Computed values

PbNbCSn (No. 156) was studied in DFT (PBEsol) (remark: doubtful), where its mean Fermi velocity ⟨v_F⟩ equals 3.795 10⁵ m/s.
Within MACE-MPA-0 (machine-learned potential), Pt2CdCoO4 (No. 10) is found to have a Voigt–Reuss–Hill shear modulus of 53.51 GPa and an E_Hill of 141.1 GPa.
Within DFT-LDA, InAl4As4Sb (No. 44) (+1.2% uniaxial deformation along [100]) is found to have a volume of 24.7 A^3/atom.
BaFeCoAs2 (No. 119) was studied in MACE-MPA-0 (machine-learned potential), where its volume equals 19.8 A^3/atom.
Ni4SeTe3 (No. 187) was studied in DFT (PBE), where its theoretical density equals 8.104 g/cm³, its average nearest-neighbor distance equals 2.607 Å, its a equals 3.960 Å, its cell length c equals 10.51 Å and its avg. 1NN shell distance (Ni site) equals 2.628 Å.
Within DFT (PBE), Ge3Si (No. 160) (biaxially strained by -2% in the (10-10) plane) is found to have an E_strained − E_unstrained of 9.126 meV/atom and an average in-plane stress (tensile positive) of -3.290 GPa.
Within r2SCAN+D3(BJ)-ATM, Hf3ZrS5Se3 (No. 8) is found to have a conduction-band effective mass of 0.59 mₑ.
W3MoGeSi7 (No. 8) (biaxially strained by +3.6% in the (001) plane) was studied in r2SCAN meta-GGA, where its longest W bond length in the first coordination shell equals 2.740 Å and its strain along the (001) plane normal equals -1.247 %.
TiNbN2 (No. 123) was studied in r2SCAN meta-GGA (remark: doubtful: it includes the strain energy of another functional's geometry), where its E_form equals -1.51 eV per atom.
WO3 (Pm-3m) (-3% biaxial strain in the (110) plane, other dimensions held) was studied in HSE06@PBE, where its theoretical E_g (direct) equals 3.143 eV. In the lab, unstrained WO3 (P21/c) shows a smallest direct gap of 3.5 eV (direct optical gap, photoelectrochemical).
RuCoSi2 (No. 4) (biaxially strained by -2% in the (001) plane) was studied in DFT (PBEsol), where its maximum site-projected spin moment equals 0.000 Bohr magnetons, its E_strained − E_unstrained equals 9.936 meV/atom and its average in-plane stress (tensile positive) equals -7.107 GPa.
Bi7AsSe4 (No. 156) was studied in GFN1-xTB (tight binding) (remark: doubtful: it relaxed to a cell whose proportions differ from the given one's by over 8%), where its volume equals 27.3 A^3/atom.
Within DFT (PBE), Sr2RuNbO6 (No. 123) (biaxially strained by +0.8% in the (110) plane) is found to have a strain along the (110) plane normal of -0.642 %.
arsenious sulfide (As2S3) (No. 12) was studied in PBE+D3(BJ), where its volume equals 20.5 A^3/atom. As measured, As2S3 (P21/c) has a volume of 23.38 Å³/atom (diffraction).
Zn3CdTe4 (No. 186) was studied in MACE-MPA-0 (machine-learned potential), where its volume equals 31.5 A^3/atom.
6H-carborundum (initial symmetry P63mc, configuration 2) was studied in GW (G0W0 from PBE), where its theoretical VBM–CBM gap equals 2.87 eV. Measurements on it find a band gap of 2.86 eV (α (mainly 6H), 298 K).
Within DFT (PBEsol), wurtzite aluminium antimonide (No. 186) (+1.5% biaxial strain parallel to (0001), zero out-of-plane strain) (remark: doubtful) is found to have an ε_s of 13.4. Measurements on unstrained AlSb (F-43m) find a static permittivity of 11 (300 K).
Ga8Se5S3 (Cm) was studied in r2SCAN+D3(BJ), where its mean bond length between the Ga site and its 4 nearest neighbours equals 2.414 Å.
Within HSE06@PBE, SnGe3Se4 (No. 6) (+1% uniaxial deformation along [100]) is found to have a theoretical E_g (direct) of 1.392 eV.
Within DFT (PBEsol), HfZrCSe (R3m) (remark: doubtful) is found to have a mean Fermi velocity ⟨v_F⟩ of 5.370 10⁵ m/s.
Within DFT (PBEsol), InGaSb2 (No. 59) (under 2 GPa pressure) is found to have a theoretical density of 7.215 g/cm³, an average nearest-neighbor distance of 2.857 Å, a minimum first-shell distance around In of 2.891 Å, a longest In bond length in the first coordination shell of 3.091 Å and a relative change in volume ΔV/V_0 of -17.64 %.
In2Ga3AlAs6 (No. 8) was studied in DFT (PBE), where its volume equals 25.8 A^3/atom.
Within DFT (PBEsol), MnZnS2 (No. 8) is found to have a maximum site-projected spin moment of 3.987 Bohr magnetons.
PbSnS2 (No. 166) was studied in DFT (PBE), where its c44 equals 42.63 GPa, its polycrystalline Poisson's ratio ν (Hill average) equals 0.248, its longitudinal acoustic velocity (polycrystalline average) equals 3.873 km/s, its transverse acoustic velocity v_T in polycrystalline form equals 2.242 km/s and its Debye temperature from elastic constants equals 248.8 K.